Computed values

Crystal & Symmetry & Functional & Remark & Result & experimental value \\
\hline
FeNi4S4 & I-42m, #121 & r2SCAN & - & maximum atomic magnetic moment μ_max 2.57 Bohr magnetons; saturation magnetic polarisation Js 0.00 T; abs(P(EF)) 73 %; magnetic energy difference ΔE = E_other − EFM (lowest-energy other order) 18 meV per magnetic atom & - \\
CoSn4 & Ccce & r2SCAN & the magnetic order is undecided & maximum atomic magnetic moment μ_max 0.50 Bohr magnetons; saturation magnetic polarisation Js 0.00 T; abs(P(EF)) 0.00 %; magnetic energy difference ΔE = E_other − EFM (lowest-energy other order) -2 meV per magnetic atom & - \\
YSr & P-3m1, #164 & r2SCAN & - & maximum atomic magnetic moment μ_max 0.35 Bohr magnetons; saturation magnetic polarisation Js 0.10 T; abs(P(EF)) 51 %; magnetic energy difference ΔE = E_other − EFM (lowest-energy other order) 7 meV per magnetic atom & - \\
double perovskite CrMn2SbO6 & - & r²SCAN+U+rVV10 & - & maximum atomic magnetic moment μ_max 4.20 Bohr magnetons; saturation magnetic polarisation Js 0.00 T; magnetic energy difference ΔE = E_other − EFM (lowest-energy other order) -22 meV per magnetic atom & ordered moment = 4.8 μB (for Mn, 2 K, neutron powder diffraction) \\
Co5Si & Pmmn, #59 & r2SCAN & - & maximum atomic magnetic moment μ_max 1.81 Bohr magnetons; saturation magnetic polarisation Js 1.48 T; abs(P(EF)) 58 %; magnetic energy difference ΔE = E_other − EFM (lowest-energy other order) 52 meV per magnetic atom & - \\
Li5Sr3Cd2 & Cmmm & r²SCAN+rVV10 & the magnetic order is undecided & maximum atomic magnetic moment μ_max 0.07 Bohr magnetons; saturation magnetic polarisation Js 0.03 T; abs(P(EF)) 15 % & - \\
LiCr2B6 & P6/mmm & r2SCAN & - & maximum atomic magnetic moment μ_max 2.02 Bohr magnetons; saturation magnetic polarisation Js 0.00 T; abs(P(EF)) 0.00 %; magnetic energy difference ΔE = E_other − EFM (lowest-energy other order) -203 meV per magnetic atom & - \\
PdSb2O6 & P-31m, #162 & r2SCAN & - & maximum atomic magnetic moment μ_max 1.37 Bohr magnetons; saturation magnetic polarisation Js 0.00 T; magnetic energy difference ΔE = E_other − EFM (lowest-energy other order) -36 meV per magnetic atom & - \\
Nd4CuTe3 & Pm-3m & r2SCAN & 4f moments left out; the magnetic order is undecided & maximum atomic magnetic moment μ_max 0.14 Bohr magnetons; saturation magnetic polarisation Js 0.05 T; abs(P(EF)) 38 %; magnetic energy difference ΔE = E_other − EFM (lowest-energy other order) 3 meV per magnetic atom & - \\
GaBaN & C2/m, #12 & r²SCAN+rVV10 & - & maximum atomic magnetic moment μ_max 0.16 Bohr magnetons; saturation magnetic polarisation Js 0.00 T; abs(P(EF)) 0.00 %; magnetic energy difference ΔE = E_other − EFM (lowest-energy other order) -21 meV per magnetic atom & - \\
Cs2Mn2Cl7 & Cmmm & r²SCAN+U+rVV10 & - & maximum atomic magnetic moment μ_max 4.05 Bohr magnetons; saturation magnetic polarisation Js 0.00 T; abs(P(EF)) 0.00 %; magnetic energy difference ΔE = E_other − EFM (lowest-energy other order) -22 meV per magnetic atom & - \\
CdPt2U2 & P4/mbm, #127 & r2SCAN & - & maximum atomic magnetic moment μ_max 2.24 Bohr magnetons; saturation magnetic polarisation Js 0.00 T; abs(P(EF)) 0.00 %; magnetic energy difference ΔE = E_other − EFM (lowest-energy other order) -24 meV per magnetic atom & - \\
PrCr2Al20 & Fd-3m & r2SCAN & 4f moments left out & maximum atomic magnetic moment μ_max 1.76 Bohr magnetons; saturation magnetic polarisation Js 0.10 T; abs(P(EF)) 2 %; magnetic energy difference ΔE = E_other − EFM (lowest-energy other order) 48 meV per magnetic atom & - \\
MnZnGeO4 & Pnma, #62 & HSE06 & - & maximum atomic magnetic moment μ_max 4.24 Bohr magnetons; saturation magnetic polarisation Js 0.00 T; magnetic energy difference ΔE = E_other − EFM (lowest-energy other order) -16 meV per magnetic atom & - \\
monoclinic CrBiO3 & - & r²SCAN+rVV10 & - & maximum atomic magnetic moment μ_max 2.37 Bohr magnetons; saturation magnetic polarisation Js 0.00 T; magnetic energy difference ΔE = E_other − EFM (lowest-energy other order) -34 meV per magnetic atom & ordered moment = 2.55 μB (for Cr, by neutron diffraction), saturation moment per atom = 0.01 μB (in a saturating field, approximate weak net moment of antiferromagnet, below 120 K) \\
IrLi4O4 & I4/m, #87 & r2SCAN & - & maximum atomic magnetic moment μ_max 1.26 Bohr magnetons; saturation magnetic polarisation Js 0.00 T; magnetic energy difference ΔE = E_other − EFM (lowest-energy other order) -9 meV per magnetic atom & - \\